DFT results

crystal  symmetry  case  method  remark  result  measured
Bi2BrICl4  -  2D sheet  DFT-PBEsol  -  hole effective mass (harmonic mean over directions) 2.702 mₑ  -
Cs4SnS4  P-43m  -  DFT-PBE  -  bulk modulus B 11 GPa  -
FePtPdNi  Pmmm  +3% biaxial strain in the (001) plane, other dimensions held  DFT-PBE  -  net spin moment 1.2 μ_B/atom  -
PbVBO4  Cmce  -  PBE+U  -  atomic volume 12 Å3/atom  -
MgLiP  Pnma  -  DFT-PBE  -  hole effective mass (harmonic mean over directions) 0.333 mₑ; Voigt–Reuss–Hill shear modulus 38.90 GPa; Young's modulus (Voigt–Reuss–Hill average) 95.52 GPa; Poisson's ratio (Voigt–Reuss–Hill average) 0.228; speed of sound (longitudinal, polycrystalline) 7.132 km s⁻¹  -
TaVN2  P-6m2  -  DFT-r2SCAN  -  formation energy from the elements -1.3 eV atom⁻¹  -
Zr5Co3B  P6_3/mcm  -  DFT-PBE  -  unit cell dimension a 7.781 Å; cell parameter along the c axis 5.717 Å  -
Fe2S3  R-3c  +1.6% biaxial strain in the (0001) plane  DFT-PBE  -  atomic volume 14 Å3/atom  -
ordered InP0.5Sb0.5  R3m  +1% biaxial strain in the (0001) plane  DFT-PBE  -  electronic density of states near the Fermi level (within about 0.2 eV) 0.060 states/eV per atom; strain energy 1.766 meV/atom; mean in-plane stress σ∥ (positive = tensile) 0.900 GPa  -
La2AgAl  P4/mmm  at 6 GPa  DFT-PBE  -  average band velocity magnitude at EF 3.533 10⁵ m/s  -
Na2AgCuO4  Amm2  +1% biaxial strain in the (100) plane  DFT-PBE  -  atomic volume 15 Å3/atom  -
ZrTiPt2Si4  Pm  -  PW91  -  electronic density of states near the Fermi level (within about 0.2 eV) 0.358 states/eV per atom  -
Hf2ZrTiO8  P-42m  -  revPBE  -  calculated bandgap energy 3.3 eV  -
ordered Ga0.5In0.5N  P4/mmm  on the lattice of GaScN2  LAK  doubtful  electronic density of states near the Fermi level (within about 0.2 eV) 0.025 states/eV per atom  -
MgCdZn2O4  P3m1  P3m1 order with 30% unlike pairs  WC  doubtful: it includes the strain energy of another functional's geometry  relative energy vs. the P3m1 ordering with 20% heteroatomic pairs -1.583 meV/atom  -
MnNiPI  P3m1  -  DFT-PBE  -  formation energy from the elements -0.1 eV atom⁻¹  -
TiTaO4  Pmn2_1  +1% biaxial strain in the (100) plane  DFT-PBE  -  first-shell O bond distance (max.) 2.126 Å; (100) out-of-plane strain -0.815 %  -
cadmium chloride  R-3m  +1% biaxial strain in the (0001) plane  PW91  -  calculated bandgap energy 3.3 eV  unstrained CdCl2 (R-3m): band gap = 6.4 eV (single crystal, near-normal-incidence reflectance)
Hf2TiCrN4  P2/m  +1% biaxial strain in the (100) plane  PET-OMat-S (machine-learned potential)  -  strain energy 2.949 meV/atom; mean in-plane stress σ∥ (positive = tensile) 4.546 GPa  -
Cs2Tl2Br3Cl3  Fmm2  +1.6% uniaxial strain along [010], other dimensions held  MACE-MPA-0 (machine-learned potential)  -  strain energy 0.740 meV/atom; axial stress under uniaxial loading (tensile positive) 0.365 GPa  -
strontium metavanadate  Fm-3m  -  PET-MAD-S 1.6+D3(BJ) (machine-learned potential)  -  speed of sound (longitudinal, polycrystalline) 9.196 km s⁻¹; polycrystalline shear wave velocity 5.409 km s⁻¹; Debye temperature derived from elastic moduli 791.1 K  -
O1-nickel dioxide  P-3m1  -  DFT (LDA)  -  formation energy from the elements -0.9 eV atom⁻¹  -
KTaS3  R3c  -  DFT-r2SCAN  -  calculated direct gap Eg,dir 0.996 eV  -
NbMoSe4  -  sheet, -0.8% biaxial strain in its plane  DFT-PBEsol  -  avg. NN distance rNN 2.534 Å; distance between the outermost atomic planes 3.398 Å; shortest bond length from Mo to its first coordination sphere 2.526 Å; first-shell Mo bond distance (max.) 2.535 Å  -